Computed values

At the RPBE level, SrCuOS (No. 6) shows a density of states N(E) averaged over approximately E_F ± 0.2 eV of 0.378 states/eV per atom.
According to DFT (PBE), CdAlGaS4 (No. 3) (under uniaxial strain of +1% in the [100] direction) has a unit-cell edge length a of 5.691 angstrom, a cell length b of 10.26 angstrom, a c of 5.631 angstrom, a ρ of 3.409 g/cm3, an avg. NN distance r_NN of 2.327 angstrom and a minimum first-shell distance around Cd of 2.571 angstrom.
According to MACE-MPA-0 (machine-learned potential), KSbO2S (P4mm) (+6.75% shear strain between [001] and [110]) has an E_strain of 6.548 meV/atom and a σ_shear of 1.589 GPa.
According to PET-OMat-S (machine-learned potential), ordered Cd0.25Zn0.75S (No. 156) has a V/N of 21.6 Å3/atom.
At the GFN1-xTB (tight binding) level, InAl2BP4 (R3m) shows a softest optical mode frequency at q = 0 (negative if unstable) of 38.78 1/cm.
According to MS2, NiAs-type VS (No. 194) (remark: doubtful: it includes the strain energy of another functional's geometry) has a formation energy of -0.91 eV/atom. Experiment gives VS (P63/mmc) a formation enthalpy of -0.974 eV/atom (B8, 298 K).
At the DFT (PBEsol) level, SrPbSe2 (No. 166) (using the CaPbSe2 cell parameters) shows a softest optical mode frequency at q = 0 (negative if unstable) of 71.93 1/cm.
At the DFT (PBE) level, TaNbO5 (No. 12) (under uniaxial strain of +2% in the [010] direction) shows a largest Nb–ligand distance in the first coordination shell of 2.236 angstrom and an average lateral strain of -0.136 %.
According to DFT (PBE), HgS (P63mc) (remark: doubtful) has a formation energy of -0.19 eV/atom. Experiment gives HgS (α (cinnabar), P3121) a formation enthalpy of -58.2 kJ/mol (298 K).
At the HSE06 hybrid DFT level, HfZrS2TeSe (No. 6) shows a theoretical energy band gap of 0.00 eV.
At the DFT (PBE) level, double perovskite Ba2LaIrO6 (No. 148) shows a density of states N(E) averaged over approximately E_F ± 0.2 eV of 0.362 states/eV per atom, a spin polarization near the Fermi level of -96.70 % and a maximum local spin moment of 0.868 μ_B.
According to MACE-MPA-0+D3(BJ) (machine-learned potential), Mg2ZnCl6 (No. 12) (remark: without LO-TO splitting) has a top zone-centre optical mode of 309 1/cm.
According to PW91, Ta2N (P-31m) (remark: doubtful: it includes the strain energy of another functional's geometry) has a formation energy of -0.92 eV/atom. Measurements on Ta2N (P-31m) find a formation enthalpy of -270.7 kJ/mol (298.15 K, combustion bomb calorimetry).
According to DFT (PBE), Sr2ZnS3 (No. 62) (biaxially strained by +2.4% in the (001) plane) has a conduction-band effective mass of 0.37 m_e.
According to DFT (PBE), Cd2Mn2SeTe3 (No. 156) (under uniaxial strain of +1% in the [1-100] direction) has a V/N of 25.6 Å3/atom.
At the DFT (PBEsol) level, InGa2AlSb4 (Cm) shows a formation energy of -0.08 eV/atom.
According to DFT (PBE), InGaBSb3 (Cm) (+2% uniaxial strain along [010]) has a theoretical energy band gap of 0.00 eV.
At the PBE+U level, RbKVF5 (No. 12) shows a theoretical band gap on the k-point mesh, which may exceed the true gap (0 if below 0.1 eV) of 2.64 eV.
According to DFT-LDA, FeCo9 (Amm2) (-3% uniaxial strain along [010]) has a density of states N(E) averaged over approximately E_F ± 0.2 eV of 1.065 states/eV per atom, a spin polarization near the Fermi level of -48.33 % and a maximum local spin moment of 2.219 μ_B.
At the SCAN level, SmS (No. 225) shows a density of states N(E) averaged over approximately E_F ± 0.2 eV of 0.976 states/eV per atom, an average Fermi velocity of 1.668 10⁵ m/s, a spin polarization near the Fermi level of 83.02 % and a maximum local spin moment of 5.480 μ_B.
At the DFT (PBE) level, Mg2Hg3Zn3S8 (P3m1) shows a theoretical energy band gap of 0.43 eV.
At the DFT (PBEsol) level, Pb2ZrSnO6 (No. 8) shows a conduction-band effective mass of 0.34 m_e.
According to PBE+U, Tl2Ti2V2O11 (C2/m) has a maximum local spin moment of 0.950 μ_B.
At the r2SCAN meta-GGA level, a sheet of MoReSe4 shows a workfunction of 4.48 eV.